compound	symmetry	system	measured	method	remark	calculated energy band gap [eV]
Ag5Cr	C2/m	-	-	mTASK	-	0.00
C5H7N11O6	P-1	external pressure of 3 GPa	-	HSE06+D3(BJ)	doubtful: the cell isn't fully relaxed	3.01
Al2FeHf2Ir2Mn	P-4m2	-	-	LDA	-	0.00
Al4Mo2NbPt2	C222	external pressure of 4 GPa	-	optB86b-vdW	-	0.00
CuSb2Sn	I-42d	-	-	N12-SX	-	0.00
Co6Hf4InMg3	Pm	-	-	PBEsol	-	0.00
HfS3SeTa	Cm	-	-	HLE17	-	0.00
CuFeNb3	Fmmm	biaxial ε_∥ = -1.5%, (001) plane	-	PBEsol	-	0.00
AlAu4Ga3Zr4	P-43m	uniaxial strain ∥ [001]: +2%	-	WC	-	0.47
2H-LiSe2Ta	-	-	-	HSE06@PBE	-	0.97
As4CSi2	Aea2	-	-	r²SCAN+D4	doubtful: the gap is so narrow that the bands may be crossed or inverted	0.07
FeIO	P2/c	-	-	PBE0	-	2.06
C4F6	R-3m	external pressure of 3 GPa	-	LDA	-	5.82
C28H14Br2N4	P-1	-	-	r²SCAN-L	doubtful: the gap is so narrow that the bands may be crossed or inverted	0.11
Hf3O8Sc5	R-3m	-	-	HSE06	-	0.00
O3PbSn	Pm-3m	at the lattice parameters of PbTiO3	unstrained O3PbSn (Fd-3m): band gap 2.8 eV (powder, UV-vis diffuse reflectance)	r²SCAN	-	3.51